NdNiAl4 (Cmcm); r2SCAN; Fermi velocity (RMS average) 5.89 10⁵ m/s; plasma frequency for light polarized along a 4.92 eV; intraband plasma frequency for b-axis polarisation 3.17 eV; plasma frequency along the c axis 4.26 eV
La2InTe (P4/mmm), neutral In vacancy; r2SCAN; change in total cell magnetization due to one vacancy 0.00 μB
CuHg<sub>2</sub>InSe<sub>4</sub> (Cm, monoclinic), H<sub>i</sub> defect; a hydrogen-like model (on r2SCAN+rVV10's band mass) (remark: a hydrogen-like estimate); deepest defect level measured from the nearest band edge 0.01 eV; donor level below the CBM 0.01 eV
Y<sub>3</sub>PdSn<sub>3</sub> (C2/m, monoclinic); r2SCAN; shear modulus 41 GPa; Young's modulus (Y) 104 GPa
Au<sub>5</sub>Pb (P-62m, hexagonal); r2SCAN+rVV10; shear modulus 19 GPa; Young's modulus (Y) 52 GPa
NiPt<sub>3</sub>Si<sub>4</sub> (P2<sub>1</sub>/m, monoclinic); r2SCAN; mean formation energy of a set of vacancies 0.32 eV
Bi<sub>4</sub>MgTe<sub>7</sub> (P-3m1, trigonal); r2SCAN+rVV10; density 7.22 g cm⁻³; signed distance to the hull of all other phases (positive above) 4 meV atom⁻¹; cohesive energy 2.85 eV per atom
InSn<sub>4</sub>Bi (C2/m, monoclinic); r2SCAN; formation energy from the elements 0.19 eV per atom
SrIn<sub>2</sub>O<sub>4</sub> (P6<sub>3</sub>22, hexagonal); r2SCAN; cell volume per atom 18.0 Å3/atom [experiment: SrIn2O4 (Pnma): volume = 13.10 Å³/atom (diffraction)]
LaAg<sub>2</sub>Bi<sub>2</sub> (Cmcm, orthorhombic), compare: mixture; LDA against the same mixture relaxed again; ΔE<sub>LDA</sub> vs. competing-phase mixture 29 meV atom⁻¹
Mg<sub>7</sub>ReO<sub>6</sub>(O<sub>2</sub>)<sub>5</sub> (P1, triclinic); PBE0; calculated bandgap energy 2.03 eV
thortveitite-type Ca<sub>2</sub>As<sub>2</sub>O<sub>7</sub> (C2/m, monoclinic); HSE06; HSE06 Fermi surface complexity factor for electrons 1; HSE06 electron effective mass along the lightest direction 0.42 m_0; largest principal electron effective mass (HSE06) 0.59 m_0; minimum same-k energy spacing from the lowest conduction band to the next near the conduction band minimum in HSE06 2.74 eV; assured electron Fermi-surface complexity factor N<sub>v</sub>*K* at the HSE06 level 1; assured DOS mass m<sub>d</sub>* for electrons from HSE06 0.51 m_0